Calculated properties

Within PBEsol+DMFT at 600 K with a fixed double counting, Ti₁₁CrGa₆ intermetallic in P3̄1m, no. 162 is found to have a percentage of magnetic-ion-derived states at the poorer edge of the DMFT gap Eg, reported as 0 if Eg is zero or set by a wide band of 0.00 %.
Within r2SCAN meta-GGA, TiGeRuO₆ in Pc, no. 7 is found to have an energy relative to competing phases of 10 meV per atom and a cohesive energy Ec of 5.65 eV atom⁻¹.
AuRhGe₂S₆ in P2₁/c, no. 14 was studied in r2SCAN+rVV10, where its magnetic moment equals 0.00 μB/atom.
TiNF in P3m1, no. 156 was studied in rev-vdW-DF2, where its magnetic moment equals 0.00 μB/atom.
Within r2SCAN meta-GGA, the (210) facet of Mo₃Al₂C (molybdenum aluminum carbide) in P4₁32, no. 213 is found to have a surface formation energy of 2.42 J/m².
Cs₄SrCdTe₄ (cesium strontium cadmium telluride) in I222, no. 23 was studied in r2SCAN+rVV10, where its ΔHf equals -1.28 eV atom⁻¹.
Mn₂NbSi (manganese niobium silicide) in Fm3̄m, no. 225 was studied in r2SCAN meta-GGA, where its bulk modulus K equals 137 GPa.
Li₅AlTc₈N₁₆ (lithium aluminum technetium nitride) in C2/m, no. 12 was studied in r2SCANh, where its ΔHf equals -0.48 eV atom⁻¹.
GdNi2O4 in Fd-3m was studied in r2SCAN meta-GGA, where its cell volume per atom equals 11.7 A^3/atom.
Ba₃Y₂P₄ (barium yttrium phosphide) in I4/mmm, no. 139 was studied in r2SCAN meta-GGA, where its calculated energy gap equals 0.00 eV.
GeReO₄ in Cmmm, no. 65 was studied in HSE06 hybrid DFT, where its calculated energy gap equals 1.91 eV.
Within r2SCAN+U, SrFe₂O₅ (strontium iron oxide) in C2/m, no. 12 is found to have a ΔHf of -1.82 eV atom⁻¹.
The (101̄0) facet of TiMnSn₄ intermetallic in P6₂22, no. 180 was studied in r2SCAN meta-GGA, where its surface formation energy equals 0.82 J/m².
GeSeS₃ in Pc, no. 7 was studied in r2SCAN+rVV10, where its cell volume per atom equals 25.6 A^3/atom.
Mn₃Cr₂Ge₃O₁₂ garnet was studied in r2SCAN+U, where its E(trial's own order) − E(lowest order found, collinear or not) equals 0.0 meV per magnetic atom, its noncollinear stabilization energy with the crystal structure held fixed equals 0.0 meV per magnetic atom, its stabilisation energy of non-collinear magnetic order with respect to the lowest-energy collinear order equals 0.0 meV per magnetic atom, its energy lowering from the most stable planar or collinear to a non-coplanar spin structure equals 0.0 meV per magnetic atom, its energy gain of the most stable spin configuration, collinear or otherwise, over ferromagnetic alignment equals 0.0 meV per magnetic atom and its magnetisation μ₀M with spins free to rotate equals 1.12 T.
Within r2SCAN+rVV10, InAsSe₃ in R3̄, no. 148 is found to have a crystal density of 5.43 g/cm³, an energy relative to competing phases of 100 meV per atom and a cohesive energy Ec of 3.07 eV atom⁻¹.
Experiment gives MgMoO4 (C2/m) a band gap of 4.97 eV (single crystal, optical absorption edge). MgMoO₄ (magnesium molybdenum oxide) in F4̄3m, no. 216 was studied in HSE06 hybrid DFT, where its calculated smallest valence-to-conduction band separation at the same k-point equals 6.14 eV.
Within r2SCAN meta-GGA, BaZnPtTe₃ (barium zinc platinum telluride) in Pmn2₁, no. 31 is found to have a calculated energy gap of 0.52 eV.
Cs₂MnVSe₄ (cesium manganese vanadium selenide) in P4₂22, no. 93 was studied in HSE06 hybrid DFT, where its calculated energy gap equals 1.59 eV.
Within r2SCAN+rVV10, YAl₃Se₆ (yttrium aluminum selenide) in P1, no. 1 is found to have a cell volume per atom of 25.9 A^3/atom.
LiCa6Ni5N6 in Pmmm was studied in r2SCAN meta-GGA, where its cell volume per atom equals 14.8 A^3/atom.
Within r2SCAN meta-GGA, the (100) facet of Cs₂HgSn intermetallic in I4̄c2, no. 120 is found to have a surface formation energy of 0.07 J/m².
Measurements on Lu2Ge2O7 (P41212) find a volume of 12.57 Å³/atom (diffraction). Within r2SCAN meta-GGA, pyrochlore Lu₂Ge₂O₇ is found to have a cell volume per atom of 10.8 A^3/atom.
Within HSE06 hybrid DFT, V2MoO5 in C2/c is found to have a magnetic moment of 0.00 μB/atom.